Crystal  Symmetry  System  Functional  Remark  Result  expt.
orthorhombic AlGaSe3  Imma, orthorhombic  -  GGA-PBEsol  -  ΔHf -0.5 eV per atom  -
hexagonal YN  P6_3/mmc, hexagonal  P63/mmc starting geometry  PET-MAD-S 1.6 (machine-learned potential)  -  bulk modulus B 124 GPa  -
tetragonal ordered CuCl0.2Br0.8  I4/mmm, tetragonal  -  PBEsol+D3  without LO-TO splitting  top zone-centre optical mode 205 cm-1  -
trigonal ordered In0.5Ga0.5As  P3m1, trigonal  -  r²SCAN+rVV10  doubtful: so small a gap may close between the k-points  calculated bandgap energy 0.1 eV  In0.5Ga0.5As (alloy, F-43m): band gap 0.72 eV (polycrystal, 300 K, direct, n = 5e16 to 2.5e18 cm-3, photoconductivity)
orthorhombic ordered Sn0.1Ge0.9  Imm2, orthorhombic  under 2 GPa pressure  GGA-PBEsol  -  distance from Sn to its farthest first-shell neighbor 2.605 Å; volume change -2.860 %  -
cubic ordered Ge0.125Si0.875  P-43m, cubic  -  GGA-PBEsol  -  VRH shear modulus G 60.26 GPa; aggregate Young's modulus Y (VRH) 148.0 GPa; elastic constant C11 151.4 GPa; elastic constant C12 60.28 GPa; elastic constant C44 72.64 GPa  -
rhombohedral ordered Mg0.5Zn0.5O  R-3m, rhombohedral  -  mBJ  -  calculated direct gap Eg,dir 4.611 eV  Mg0.5Zn0.5O (alloy, P63mc): band gap 4.5 eV (film)
monoclinic Cr6Rb2O13  C2/m, monoclinic  -  r²SCAN  -  magnetic moment per atom 0.6 μ_B/atom  -
Fe6SnPb2Si3  P3m1  -  GGA-PBE  -  magnetic moment per atom 0.6 μ_B/atom  -
hexagonal ordered Si0.5Ge0.5  P-6m2, hexagonal  +1.6% axial strain along [11-20] at fixed cross-section  GFN1-xTB (tight binding)  -  energy difference ΔE with respect to the unstrained lattice 2.455 meV atom⁻¹; applied uniaxial stress (σ > 0 for tension) 2.089 GPa  -
LaNiGa2  Cmmm  at 3 GPa  GGA-PBEsol  -  distance from La to its farthest first-shell neighbor 3.310 Å; volume change -2.981 %  -
AuCu3-type In3Y  Pm-3m, cubic  -  GGA-PBE  -  cell volume per atom 25 Å³/atom  volume 24.33 Å³/atom (diffraction)